formula	symmetry	system	experiment	method	volume per atom [Å3/atom]
fcc Ni	-	-	volume = 10.94 Å³/atom (293 K, diffraction)	DFT (PBE)	11
anatase-type ZrO$_2$	-	uniaxially strained by -1.5% along [001]	unstrained ZrO2 (P21/c): volume = 11.74 Å³/atom (diffraction)	DFT (LDA)	14
Ge3 Sn1	P$\bar{3}$m1, #164	-1.6% biaxial strain parallel to (0001)	-	SevenNet-l3i5 (machine-learned potential)	26
RbNbSe3	Amm2	-	-	SevenNet-l3i5 (machine-learned potential)	29
Pb2 S1 Se3 Sn2	I4/mmm, #139	at a pressure of 2 GPa	-	PET-OMat-S (machine-learned potential)	27
As1 Cu6 O8 P1	P23, #195	-	-	vdW-DF	12
As2 K4 Zn1	R$\bar{3}$m, #166	-	volume = 36.67 Å³/atom (293 K, diffraction)	revPBE	38
α-Ga2O3	R-3c	-	Ga2O3 (C2/m): volume = 10.44 Å³/atom (273 K, diffraction)	GFN1-xTB (tight binding)	10
Pb2BiTaO6	Pmm2	at 1.5 GPa	-	MACE-MPA-0 (machine-learned potential)	17
As	Cmce, #64	at a pressure of 2 GPa	As (Cmce) at ambient pressure: volume = 22.13 Å³/atom (diffraction)	DFT (LDA)	21
face-centered cubic Al	-	-	volume = 16.41 Å³/atom (diffraction)	DFT (PBE)	16
Ge1 Rb2 S3	C2/m, #12	-	volume = 30.40 Å³/atom (296 K, diffraction)	MACE-MPA-0+D3(BJ) (machine-learned potential)	30
Ge1 Pd2	P6$_3$/mmc, #194	-	-	DFT (PBE)	15
zinc-blende SiGe	F$\bar{4}$3m, #216	-	-	DFT (PBEsol)	21
fcc Pt	-	-	volume = 15.08 Å³/atom (diffraction)	SCAN	15
C1 Si1	P6$_3$/mmc, #194	-	C1 Si1 (R3m): volume = 10.36 Å³/atom (diffraction)	non-SCC DFTB (tight binding)	12